Computed values

compound & space group & system & theory & remark & result & expt. \\
\hline
RbAsO$_3$ & R$\bar{3}$, no. 148 & - & r²SCAN+rVV10 & - & volume 14 Å³/atom & - \\
CuAlTe$_2$ (copper aluminum telluride) & Cmmm, no. 65 & - & HSE06 & - & computed least direct gap 1.64 eV & CuAlTe2 (I-42d): band gap 2.06 eV \\
YRe$_2$ & P6$_3$/mmc, no. 194 & - & r2SCAN & - & energy of formation -0.2 eV/atom & formation enthalpy -32.45 kcal/mol (298 K) \\
ScGa$_2$ & Imma, no. 74 & - & PBE & - & energy of formation -0.6 eV/atom & - \\
NiPdO$_4$ & P2/c, no. 13 & (100) surface plane & DD-RSH-CAM, with the vacuum from r²SCAN+rVV10 & - & ionisation energy by DD-RSH-CAM 9.45 eV; electron affinity by DD-RSH-CAM 6.50 eV & - \\
⅔ H + ⅓ I on Si(111) at −1.6% strain & - & - & our DFT code (r²SCAN) & - & ionisation potential 4.99 eV; electron affinity 4.39 eV & - \\
BiAsO4 & I41/amd & - & G0W0 from r²SCAN & - & computed excess of the least direct gap over the band gap by G0W0, before the exciton 0.06 eV & - \\
LiPbF$_3$ & R3m, no. 160 & - & r2SCAN & - & energy of formation -2.8 eV/atom & - \\
Ni$_2$Ga$_2$Si & P3m1, no. 156 & - & r2SCAN & - & net moment 0.0 μB/atom & - \\
KPt$_2$ & P6/mmm, no. 191 & - & PBE & - & volume 28 Å³/atom & - \\
Ge_(1−x)Si_x (x = 10%) doped with 10^20.1 cm⁻³ Ga and grown at 650 °C & - & - & VASP (PBEsol) & an upper limit & log10 of the compensating charge per cm³ 12 & - \\
CuAu-I Ga$_{0.5}$Al$_{0.5}$As & - & - & HSE06+D3 & - & computed least direct gap 2.04 eV; density 4.63 g/cm³; energy above competing phases 5 meV/atom & - \\
LiLu$_2$Os & Fm$\bar{3}$m, no. 225 & - & r2SCAN & - & net moment 0.0 μB/atom & - \\
CuBe2GaTe4 & I-42m & - & HSE06+D3 & - & computed band gap 1.5 eV & - \\
ErOsSi & Pnma, no. 62 & - & r2SCAN & - & energy of formation -0.8 eV/atom & - \\
Pd$_2$In$_2$O$_7$ pyrochlore & - & - & r²SCAN+rVV10 & - & energy of formation -1.2 eV/atom & - \\
La$_2$NSe & R$\bar{3}$m, no. 166 & - & r2SCAN & - & energy of formation -1.9 eV/atom & - \\
CoB & Pnma & - & r2SCAN & - & density 7.67 g/cm³; energy above competing phases -134 meV/atom; cohesive energy 5.75 eV/atom; states at Fermi level 0.11 per eV per atom & density 7.25 g/cm³ (single crystal, 291 K, specific gravity) \\
GaN containing arsenic as an impurity & - & - & VASP (PBE) & - & level above the valence edge 0.1627 eV; barrier to hole capture 0.00124 eV; DLTS peak temperature 79.6 K; radiative electron capture coefficient 9.68 10⁻¹³ cm³/s & - \\
LaNiSi & Cmce, no. 64 & - & r²SCAN+rVV10 & - & density 6.07 g/cm³; energy above competing phases -37 meV/atom; cohesive energy 5.41 eV/atom; states at Fermi level 0.37 per eV per atom & - \\
PbAlF7 & Imma & - & r2SCAN & - & volume 15 Å³/atom & - \\
Pt$_5$TlP & P4/mmm, no. 123 & (001) surface plane & PET-MAD, on a structure that it relaxed and DFT didn't & - & adsorption energy of C by a learned potential, which relaxed the structure 2.42 eV; adsorption energy of CH3 by a learned potential, which relaxed the structure 0.09 eV; adsorption energy of C less that of CH3 by a learned potential, which relaxed the structure 2.33 eV & - \\
D1a MoNi$_4$ & - & - & r²SCAN+rVV10 & - & density 9.79 g/cm³; energy above competing phases 6 meV/atom; cohesive energy 5.17 eV/atom; states at Fermi level 1.05 per eV per atom & - \\
Pd$_6$AuBi & P4/mmm, no. 123 & - & r²SCAN+rVV10 & - & density 13.47 g/cm³; energy above competing phases 26 meV/atom; cohesive energy 4.30 eV/atom; states at Fermi level 0.70 per eV per atom & - \\
K$_2$CN$_2$ (potassium carbodiimide) & C2/m, no. 12 & - & r2SCAN & - & density 2.19 g/cm³; energy above competing phases -161 meV/atom; cohesive energy 4.38 eV/atom & - \\
BaC$_6$ & P6$_3$/mmc, no. 194 & - & r²SCAN+rVV10 & - & density 4.09 g/cm³; cohesive energy 7.09 eV/atom; states at Fermi level 0.21 per eV per atom & - \\
Rb6Na2Nb2O9 & P-1 & - & LDA & - & density 4.19 g/cm³ & - \\
PbZr$_3$Si$_4$O$_{16}$ & P$\bar{4}$m2, no. 115 & (100) surface plane & band alignment in G0W0 (on r²SCAN's bands) & - & ionisation energy by G0W0 9.51 eV; electron affinity by G0W0 at the most stable face 5.47 eV & - \\
ThAgAsO & P4/nmm, no. 129 & - & HSE06+D3 & - & energy of formation -2.0 eV/atom & - \\
sodium-doped SnS with a dopant concentration of 10^18.3 cm⁻³, grown at 680 °C and anion share 1 & - & - & HSE (33% exact exchange) defect energies in mass action & - & log10 of the holes per cm³ 19.71; log10 of the compensating charge per cm³ 15.32; log10 of the solubility per cm³ 20.18; supersaturation -0.474 eV & - \\
TaS$_2$I$_2$ & P$\bar{1}$, no. 2 & (001) surface plane & HSE06, with the vacuum from r²SCAN+rVV10 & - & ionisation energy by HSE06 5.70 eV; electron affinity by HSE06 at the most stable face 3.48 eV & - \\
BaSrO2 & P4/nmm & - & r²SCAN, with faces that PET-OMat relaxed and DFT didn't & - & formation energy of a 5 nm particle, from slabs that a learned potential alone relaxed -2.785 eV per atom & - \\